GaAl₂P₂As (P1, #1), neutral Ga on the Al site (Ga_Al) (site 2 of 4), 24-atom supercell / HSE06@PBE (remark: doubtful) / calculated widest gap near the Fermi level: 2.229 eV
In₅GaAlN₇ (Cm, #8) / HSEsol / calculated widest gap near the Fermi level: 0.838 eV / calculated gap between filled and empty levels: 0.838 eV
GeSiO4 (P21/c) / PBE+rVV10L / calculated widest gap near the Fermi level: 2.661 eV / calculated gap between filled and empty levels: 2.661 eV
Sc₂GaAlO₆ (R3, #146), neutral Al monovacancy (V_Al), 40-atom supercell / PBEsol / calculated widest gap near the Fermi level: 4.098 eV / calculated gap between filled and empty levels: 0.000 eV
Ag₂S (silver sulphide) (Cmcm, #63) / SCAN / calculated widest gap near the Fermi level: 1.116 eV / calculated gap between filled and empty levels: 1.116 eV [lab value: Ag2S (monoclinic phase I (distorted anti-PbCl2 type), P21/c): band gap = 0.9 eV (synchrotron IR transmission)]
TlGaSSe, sheet / PBE / calculated widest gap near the Fermi level: 0.484 eV / calculated gap between filled and empty levels: 0.484 eV
ordered WSe₀.₅Te₁.₅ (P3m1, #156), Sb dopant on a Te site (Sb_Te) (site 2 of 3), sublattice concentration 1/12 / LDA / calculated widest gap near the Fermi level: 0.521 eV / calculated gap between filled and empty levels: 0.000 eV
orthorhombic perovskite strontium hafnate (Pnma, #62), P dopant on an O site (P_O) (site 2 of 2), x_P = 8.33% / PBEsol / calculated widest gap near the Fermi level: 2.508 eV / calculated gap between filled and empty levels: 0.000 eV [lab value: SrHfO3 (Pnma): band gap = 6.1 eV (film, spectroscopic ellipsometry)]
ordered Ga₀.₅Al₀.₅N (R3m, #160), neutral Ga on the Al site (Ga_Al), 28-atom supercell / HSE06@PBE / calculated widest gap near the Fermi level: 3.974 eV / calculated gap between filled and empty levels: 3.974 eV
Ga₅Al₃Se₆S₂ (P3m1, #156) / PBEsol+D3(BJ) / calculated widest gap near the Fermi level: 0.940 eV / calculated gap between filled and empty levels: 0.940 eV
SnPbGe₂Se₄ (Pm, #6), Cl dopant on a Se site (Cl_Se) (site 4 of 4), 6.25% Cl-doped, at a (001) biaxial strain of +2.25% (ordered structure's axes) / PBE+rVV10L / calculated widest gap near the Fermi level: 0.645 eV / calculated gap between filled and empty levels: 0.000 eV
Ba2ZrTiO6 (P4mm), N substituting for O (next to 1 Ti), 1 in 24 / HSE03 / calculated widest gap near the Fermi level: 2.337 eV / calculated gap between filled and empty levels: 0.000 eV / net spin moment of the cell: 1 μB / largest spin moment on one atom: 0.625 μB [lab value: undoped Ba2ZrTiO6 (alloy, Pm-3m): band gap = 3.3 eV (diffuse reflectance)]
orthorhombic lanthanum tantalate / r2SCAN / calculated widest gap near the Fermi level: 3.870 eV / calculated gap between filled and empty levels: 3.870 eV
CdTe (I-4m2), under +0.75% of biaxial strain in the (001) plane / LDA / calculated widest gap near the Fermi level: 0.569 eV / calculated gap between filled and empty levels: 0.569 eV [lab value: unstrained CdTe (zincblende, F-43m): band gap = 1.43 eV (298 K)]
InGaO₃ (R3c, #161), neutral In on the Ga site (In_Ga), 40-atom supercell / HSE06@PBE / calculated widest gap near the Fermi level: 3.006 eV / calculated gap between filled and empty levels: 3.006 eV [lab value: undoped InGaO3 (β-Ga2O3 type, C2/m): band gap = 3.3 eV (approximate)]
MgZn₂Te₃ (P3m1, #156), neutral interstitial O (Oᵢ), 24-atom supercell / PBE0@PBE / calculated widest gap near the Fermi level: 2.742 eV / calculated gap between filled and empty levels: 2.742 eV
ZrSn₂S₅Se (P3m1, #156) / r²SCAN+D3(BJ) / calculated widest gap near the Fermi level: 1.007 eV / calculated gap between filled and empty levels: 1.007 eV
Ge₂SbAsTe₅ (P3m1, #156) / HSE06@PBE (remark: doubtful: the step to a band edge, which was taken from another method's bands, may not hold here) / calculated widest gap near the Fermi level: 0.335 eV / calculated gap between filled and empty levels: 0.335 eV
Zr₂GeSiO₈ (I-4, #82), neutral Zr monovacancy (V_Zr) (site 1 of 2), 24-atom supercell / PBE (remark: doubtful) / calculated widest gap near the Fermi level: 3.357 eV
HfZrO4 (Pc), neutral O vacancy (site 3 of 4), 24-atom cell / optB88-vdW / calculated widest gap near the Fermi level: 2.117 eV / calculated gap between filled and empty levels: 1.180 eV
tetragonal hafnia, Si dopant on a Hf site (Si_Hf), 6.25% Si doping, +3% biaxial strain in the (001) plane / PBE0@PBE / calculated widest gap near the Fermi level: 6.959 eV / calculated gap between filled and empty levels: 6.959 eV [lab value: HfO2 (phase not stated): band gap = 6.0 eV (gate dielectric)]
ZrSnS₃Se (P3m1, #156) / r²SCAN+rVV10 / calculated widest gap near the Fermi level: 0.994 eV / calculated gap between filled and empty levels: 0.994 eV
Sc₂InAlO₆ (R3, #146) / PBE / calculated widest gap near the Fermi level: 3.597 eV / calculated gap between filled and empty levels: 3.597 eV
YBi₂O₄Cl (P4/mmm, #123), Cd dopant on a Bi site (Cd_Bi), x_Cd = 25% / TASK / calculated widest gap near the Fermi level: 2.696 eV / calculated gap between filled and empty levels: 0.000 eV [lab value: YBi2O4Cl (P4/mmm): optical gap = 2.5 eV (from a Tauc plot that assumes an indirect gap, at an unstated temperature, by diffuse reflectance, on a powder)]